{"formula": "ordered Zr0.25Ti0.75Si", "sg": "P21/m", "case": "+2.25% uniaxial strain along [010], other dimensions held", "xc": "DFT (r2SCAN)", "theoretical energy gap [eV]": 0.00}
{"formula": "In2GaTe2Se", "sg": "Immm", "case": "-3% uniaxial strain along [010]", "xc": "PET-MAD-S 1.6 (machine-learned potential)", "volume [Å^3/atom]": 26.6}
{"formula": "wurtzite GaP", "xc": "DFT (PBEsol)", "theoretical energy gap [eV]": 1.30, "observed": "GaP (P63mc): band gap 2.19 eV (nanostructure, film, 10 K, photoluminescence excitation)"}
{"formula": "Fe3CoNi2", "sg": "C2/m", "xc": "EAM (force field)", "volume [Å^3/atom]": 11.4}